Calculated properties

r²SCAN run on HfZr2N3 (I4/mmm) (remark: doubtful: it includes the strain energy of another functional's geometry) finished: formation energy = -2.0 eV/atom
WC run on α-lithium iodate (remark: doubtful: it includes the strain energy of another functional's geometry) finished: formation energy = -0.9 eV/atom; vs measured: formation enthalpy = -120.31 kcal/mol (298 K)
PBE run on Br5ClK2W (I4mm) finished: formation energy = -1.1 eV/atom
MACE-MPA-0 (machine-learned potential) run on Na2GeO3 (sodium metagermanate) (Cmc21) finished: formation energy = -1.9 eV/atom
PET-MAD-S 1.6 (machine-learned potential) run on IrSi2Ti (P21/m) finished: formation energy = -0.6 eV/atom
PET-OMAD-S+D3(BJ) (machine-learned potential) run on ordered Hf0.4Zr0.6S2 (C2/m) finished: formation energy = -1.7 eV/atom
PBEsol run on ZnCd3Se4O12 (P-1) finished: formation energy = -1.1 eV/atom
PET-MAD-S 1.6 (machine-learned potential) run on FH3Tl4, 2D sheet finished: formation energy = -0.2 eV/atom
MACE-MPA-0 (machine-learned potential) run on Ga4Mo2Sc (I4/mmm) finished: formation energy = -0.3 eV/atom
PBE run on Ba2BiO6Ta (C2/m) finished: formation energy = -2.5 eV/atom
PBEsol run on As2S3Y4 (P-6m2) finished: formation energy = -1.7 eV/atom
PBE run on ordered In0.2Ga0.4Al0.4Sb (R3m) (remark: doubtful: it includes the strain energy of another functional's geometry) finished: formation energy = -0.1 eV/atom
PBEsol run on wurtzite zinc monoselenide finished: formation energy = -0.7 eV/atom; vs measured: ZnSe (F-43m): formation enthalpy = -163 kJ/mol (298 K)
r²SCAN+D3(BJ)-ATM run on Bi3SbTe6 (Cm) (remark: doubtful: it includes the strain energy of another functional's geometry) finished: formation energy = -0.2 eV/atom
PET-MAD-S 1.6 (machine-learned potential) run on ordered In0.5Ga0.5Te0.75Se0.25, 2D sheet finished: formation energy = -0.5 eV/atom
revPBE run on N2ScY (P4/mmm) (remark: doubtful: it includes the strain energy of another functional's geometry) finished: formation energy = -1.6 eV/atom
MACE-MPA-0 (machine-learned potential) run on Cu2NiSn (Cmcm) finished: formation energy = -0.1 eV/atom; vs measured: Cu2NiSn (alloy, Fm-3m): formation enthalpy = -56.39 kJ/mol (298 K, tin solution drop calorimetry)
PBEsol run on C5GeSi5Sn (P3m1) (remark: doubtful: it includes the strain energy of another functional's geometry) finished: formation energy = 0.2 eV/atom
PBE run on HgIrO3 (Cmcm) finished: formation energy = -0.5 eV/atom
WC run on KNaPt4Se3S3 (Cm) (remark: doubtful: it includes the strain energy of another functional's geometry) finished: formation energy = -0.6 eV/atom
PET-MAD-S 1.6 (machine-learned potential) run on Al3B4N6P (Imm2) finished: formation energy = -0.9 eV/atom
r²SCAN+rVV10 run on ordered SbGaSe2Te0.5S0.5 (Pm) (remark: doubtful: it includes the strain energy of another functional's geometry) finished: formation energy = -0.3 eV/atom
r²SCAN run on CuPt (C2/m) finished: formation energy = -0.1 eV/atom
SevenNet-0+D3(BJ) (machine-learned potential) run on SiGeO4 (C2221) finished: formation energy = -2.3 eV/atom
PBEsol run on AgCo (P-6m2) finished: formation energy = 0.5 eV/atom
PBE run on CNTi2 (P-3m1) finished: formation energy = -1.1 eV/atom
PBEsol run on C8Ta7Zr (P2/m) finished: formation energy = -0.7 eV/atom
PBEsol run on Ba3O12PbS4 (Pm) finished: formation energy = -2.0 eV/atom
PET-MAD-S 1.6+D3(BJ) (machine-learned potential) run on ClGaTe (Pnnm) finished: formation energy = -0.9 eV/atom
r²SCAN run on SrZrO2 (R3m) finished: formation energy = -2.7 eV/atom
PBE run on AsGaInN (P3m1) finished: formation energy = 0.2 eV/atom
PET-OMAD-S (machine-learned potential) run on BiZn (Pbca) finished: formation energy = 0.1 eV/atom